First-principles data

Na₂MnO₂F in C2/m was studied in r2SCAN, where its magnetic moment per atom equals 0.00 μB per atom.
FeZn₃Ni₃Ge in P4mm was studied in PBE+rVV10L, where its density of electronic states g(E) within roughly 0.2 eV on either side of the Fermi level equals 0.676 states/eV per atom, its spin polarization P close to the Fermi level equals -30.24 % and its largest on-site spin moment equals 2.433 μ_B.
Al₂AsSb in P3m1 was studied in PBE, where its computed smallest direct gap equals 0.332 eV.
Within PBE, Ga₃InAs₄ in Cm is found to have a formation enthalpy of -0.29 eV per atom.
TiC in P6₃mc was studied in PBE, where its volume equals 11.9 Å³/atom. Experimentally, TiC (Fm-3m) has a volume of 10.13 Å³/atom (diffraction).
Within SevenNet-l3i5 (machine-learned potential), W₃CrB₈ in P3m1 is found to have a C44 of 112.4 GPa.
PdNiSi in F-43m was studied in PBEsol, where its density of electronic states g(E) within roughly 0.2 eV on either side of the Fermi level equals 0.589 states/eV per atom, its avg. Fermi velocity vF equals 6.844 10⁵ m/s, its C11 equals 192.5 GPa, its C12 equals 164.4 GPa and its C44 equals -7.15 GPa.
Pt2Al3 in P-3m1 (at 10 GPa) was studied in r2SCAN, where its volume strain εV equals -5.096 %.
tetragonal perovskite BaTiO₃ (uniaxially strained by +2.4% along [110]) was studied in PBEsol, where its length of lattice vector a equals 4.012 Å, its cell length c equals 4.016 Å, its mass density equals 5.993 g/cm3, its mean nearest-neighbour (NN) spacing equals 2.102 Å, its min. Ba–1NN distance equals 2.796 Å and its d_max from Ba to its first coordination shell equals 2.881 Å. Experiment gives unstrained BaTiO3 (P4mm) a = 4.01 Å and a density of 6.017 g/cm³ (theoretical (fully dense) density).
PtNi3Si4 in Pm was studied in r2SCAN, where its density of electronic states g(E) within roughly 0.2 eV on either side of the Fermi level equals 0.265 states/eV per atom.
Within rSCAN, Al₂InGaO₆ in P-6m2 (remark: doubtful: it includes the strain energy of another functional's geometry) is found to have a formation enthalpy of -2.28 eV per atom.
Within PBE, CdZnV₄O₈ in F-43m (remark: doubtful: it includes the strain energy of another functional's geometry) is found to have a formation enthalpy of -1.89 eV per atom.
Within PBEsol, wurtzite GaP ((0001) in-plane biaxial strain of +1.5%, no out-of-plane cell relaxation) is found to have a hole eff. mass (directional harmonic avg.) of 0.245 m_0, an energy difference ΔE with respect to the unstrained lattice of 5.852 meV/atom and a mean in-plane stress σ∥ (positive = tensile) of 3.007 GPa. Experiment gives unstrained GaP (F-43m) a hole mass of 0.5 m_e (298 K).
Ba2TiTaO6 in P4/mmm (-2.4% biaxial strain in the (100) plane) was studied in PBEsol, where its volume equals 12.8 Å³/atom.
Within r2SCAN, hcp Ru (under an applied pressure of 6 GPa) is found to have a density of electronic states g(E) within roughly 0.2 eV on either side of the Fermi level of 0.742 states/eV per atom and an avg. Fermi velocity vF of 6.997 10⁵ m/s.
PbSnSeTe in R3m ((0001) in-plane biaxial strain of -3.6%, no out-of-plane cell relaxation) was studied in HSE06, where its computed Eg equals 0.00 eV.
Within SevenNet-0 (machine-learned potential), SnCd₂Se₂Te in P3m1 (under an applied pressure of 6 GPa) is found to have a volume of 24.2 Å³/atom.
Within PBE, H₂TaNbO₆ in R3 is found to have a hole eff. mass (directional harmonic avg.) of 1.019 m_0.
NaMnAsO₄ in Pnma was studied in PBE (remark: not the ground state), where its d_max from As to its first coordination shell equals 1.731 Å.
SnCuO₂ in P4mm was studied in LDA+SOC, where its volume equals 14.3 Å³/atom.
Within HSE06, HgGaSSe in P-6m2 is found to have a computed Eg of 0.71 eV.
Within EAM (force field), AuAg₃ in Pmmn (uniaxially strained by -1.2% along [010]) is found to have a volume of 16.8 Å³/atom.
Within r2SCAN, Sn₂HfGeP₄ in Cm is found to have a volume of 26.3 Å³/atom.
YAlO₃ in R-3c was studied in r2SCAN (remark: doubtful: it includes the strain energy of another functional's geometry), where its formation enthalpy equals -3.68 eV per atom. In the lab, YAlO3 (perovskite, Pnma) shows a formation enthalpy of -1813.4 kJ/mol, or -3.7589 eV/atom (298 K).
Within rev-vdW-DF2, Hf₄ZrSe₁₀ in P-3m1 ((0001) in-plane biaxial strain of -2.4%, no out-of-plane cell relaxation) is found to have an energy difference ΔE with respect to the unstrained lattice of 13.56 meV/atom and a mean in-plane stress σ∥ (positive = tensile) of -3.591 GPa.
Within PBE0@PBE, AlBAs2 in R3m (+3% uniaxial strain along [0001]) is found to have a computed smallest direct gap of 2.003 eV.
Pb₂HfZrO₆ in I4mm was studied in r2SCAN, where its average electron effective mass equals 0.33 m_0.
Cd2STe in P-4m2 was studied in PET-OMat-S (machine-learned potential) (remark: without LO-TO splitting), where its ω_max(Γ) equals 221 1/cm.
alpha-Ga₄GeO₈ in C2/m (-2% equibiaxial strain in (010)) was studied in GFN1-xTB (tight binding), where its energy difference ΔE with respect to the unstrained lattice equals 5.712 meV/atom and its mean in-plane stress σ∥ (positive = tensile) equals -4.058 GPa.
Within LDA, Y₂Sc₂InN₅ in C2/m is found to have a formation enthalpy of -1.73 eV per atom.
Within r2SCAN+D4, Sb₂O₃ in Fd-3m ((001) in-plane biaxial strain of +1%, no out-of-plane cell relaxation) is found to have an average electron effective mass of 0.58 m_0.
Ge₃Si₃N₈ in Pm (+0.75% equibiaxial strain in (001)) was studied in PBEsol, where its average electron effective mass equals 0.37 m_0.